Crystal  Space group  Case  Theory  Remark  Result  lab value
Rb2CdSnBr6  P4/mmm  -  PET-OMat-S (machine-learned potential)  -  cell volume per atom 38 Å³ per atom  -
NiFe  Pm-3m  -  PBE  -  cell volume per atom 12 Å³ per atom  NiFe (P4/mmm): volume = 11.49 Å³/atom (diffraction)
monoclinic germanium monophosphide  -  -  rVV10  -  calculated lowest direct band-gap energy E_dir 0.397 eV  band gap = 0.9 eV
cuprite-type disilver oxide  -  shear strain of +1.2% between the [001] and [110] directions  r²SCAN  without LO-TO splitting  highest optical phonon frequency at Γ 551 cm⁻¹  unstrained Ag2O (Pn-3m): highest zone-centre phonon = 540 cm⁻¹ (powder, 300 K, far-infrared absorption)
Hf5N5O2  C2/m  -  PBEsol  -  lattice parameter a 10.31 angstrom; b-axis lattice constant 3.042 angstrom; lattice parameter c 9.016 angstrom; crystal density 12.13 g/cc; average nearest-neighbor distance ⟨dNN⟩ 2.152 angstrom; interaxial angle β in the conventional cell 105.7 °  -
SnCdSe2  R3m  -  PBEsol  -  crystal density 5.677 g/cc; average nearest-neighbor distance ⟨dNN⟩ 2.685 angstrom; lattice parameter a 4.177 angstrom; lattice parameter c 22.60 angstrom; mean distance between the tin site and the 4 closest atoms 2.953 angstrom  -
Sc2InN3  I4/mmm  -1% biaxial strain in the (001) plane  PBE  -  strain-induced change in total energy 2.916 meV/atom; ⟨σ∥⟩ (tension positive) -3.777 GPa  -
Zn4GeSi3N8  P-4  +0.8% (110) biaxial strain  PET-OMAD-S (machine-learned potential)  -  strain-induced change in total energy 1.682 meV/atom; ⟨σ∥⟩ (tension positive) 3.174 GPa  -